Simulation summary

formula & symmetry & measured & method & result \\
\hline
K3TcNCl4 & P4/mmm & - & r²SCAN+rVV10 & atomic volume 21.5 Å3/atom \\
CsSc5S8 & C2/m, No. 12 & - & DFT-HSE06 & calculated E_gap 2.54 eV \\
La3Ga4Cl & I4/mcm, No. 140 & volume 23.85 Å³/atom (293 K, diffraction) & DFT-r2SCAN & atomic volume 24.0 Å3/atom \\
Mg5Tl & R32, No. 155 & - & DFT-r2SCAN & ΔHf -0.02 eV atom⁻¹ \\